Calculated properties

* Zn<sub>3</sub>CoBr<sub>8</sub>, two-dimensional (2D) nanosheet: DFT-LDA net magnetic moment 0.25 μB per atom
* B2 CoFe (space group Pm-3m), (110) surface, 4.0 Å film: GGA-PBEsol net magnetic moment 2.27 μB per atom
* Cr<sub>2</sub>FeCoO<sub>6</sub> (space group No. 146): PBEsol+U net magnetic moment 1.49 μB per atom
* Co<sub>3</sub>Ge<sub>2</sub> (space group No. 187), (11-20) facet, 7.7-Å-thick slab: GGA-PBE net magnetic moment 0.46 μB per atom
* Co (space group Fm-3m), (110) surface, 8.6 Å film: GGA-PBEsol net magnetic moment 1.72 μB per atom
* L10 FePd: AM05 net magnetic moment 1.66 μB per atom [measured: FePd (alloy, Fm-3m): saturation moment per atom 1.685 μB (magnetic induction)]
* Fe<sub>5</sub>Co (space group No. 65), (010) facet, 6.0-Å-thick slab: GGA-PBEsol net magnetic moment 2.49 μB per atom
* cubic V<sub>4</sub>GaS<sub>8</sub>, (001) facet, 9.6-Å-thick slab: GGA-PBEsol net magnetic moment 0.23 μB per atom
* hexagonal close-packed Ni, (0001) facet, 12.3-Å-thick slab: GGA-PBE (remark: doubtful) net magnetic moment 0.62 μB per atom
* CoPt, slab model of the (11-20) surface, approximately 8 Å thick, {110} in cubic notation, with iron replacing the outermost cobalt: GGA-PBE net magnetic moment 1.33 μB per atom
* CoPd (space group P-6m2), (11-20) surface, 6.6 Å film: GGA-PBEsol net magnetic moment 1.10 μB per atom
* EuCd<sub>2</sub>As<sub>2</sub> (space group No. 164), (0001) facet, 7.1-Å-thick slab: GGA-PBEsol net magnetic moment 1.40 μB per atom
* MnSe (space group No. 194): WC (remark: not the ground state) net magnetic moment 1.97 μB per atom
* Cr<sub>2</sub>CN (space group No. 164): GGA-PBE net magnetic moment 0.25 μB per atom
* VO<sub>2</sub>, slab model of the (100) surface, film thickness ~11 Å: GGA-PBEsol net magnetic moment 0.33 μB per atom
* alpha-Tb: DFT-LDA net magnetic moment 5.90 μB per atom [measured: saturation moment per atom 9.34 μB (hcp, 0 K)]